NaZnF3 (Pnma); r2SCAN, of the electrons alone, at long wavelengths; refractive index n: 1.480; refractive index anisotropy (Δn): 0.002; vs lab value: refractive index 1.44 (powder, at 589 nm, grain immersion in white light)
monoclinic LaPb2Sn2 (C2/m, no. 12); r2SCAN+rVV10; V/N: 29 Å³ per atom
orthorhombic germanium monotelluride (Pmc21, no. 26), start: r²SCAN; derived from G0W0 from r2SCAN; theoretical abs(E_g(G0W0) − 0.8 eV): 0.21 eV
NaLi2Sb (Fm-3m); r2SCAN, of the electrons alone, at long wavelengths; refractive index n: 2.785; refractive index anisotropy (Δn): 0.000
tetragonal CaNi2SiP (I4mm, no. 107); r2SCAN; r2SCAN resistivity of a square wire of width 8 nm at 300 K: 28.8 micro-ohm cm
GeI2 (R-3m); r2SCAN+D4; E_exf per unit area: 9.8 meV/Å²
LiScSe2 (P3m1); r2SCAN+rVV10; crystallographic density D_x: 3.93 g/cm^3; crystal binding energy relative to isolated atoms: 4.61 eV atom⁻¹
hexagonal TiRuB (P-62m, no. 189); r2SCAN; net spin moment: 0.0 μB/atom
hexagonal InTaSe2 (P63/mmc, no. 194); r2SCAN+rVV10; crystallographic density D_x: 8.04 g/cm^3; energy above the lowest-energy combination of other phases: -11 meV atom⁻¹; crystal binding energy relative to isolated atoms: 4.84 eV atom⁻¹; N(E_F): 0.39 per eV per atom
GaSbO4 (P21/c); HSE06; theoretical minimum vertical gap between the valence and conduction bands: 3.20 eV; crystallographic density D_x: 6.56 g/cm^3; energy above the lowest-energy combination of other phases: -100 meV atom⁻¹; vs lab value: GaSbO4 (tetragonal, P42/mnm): density 6.57 g/cm³ (powder, from lattice parameters, X-ray density)
rhombohedral Li2AuSb (R3m, no. 160); r2SCAN+rVV10; crystallographic density D_x: 7.06 g/cm^3; energy above the lowest-energy combination of other phases: 33 meV atom⁻¹; crystal binding energy relative to isolated atoms: 2.99 eV atom⁻¹; N(E_F): 0.02 per eV per atom
ZnIBr (Pmmn); r2SCAN+D4; V/N: 33 Å³ per atom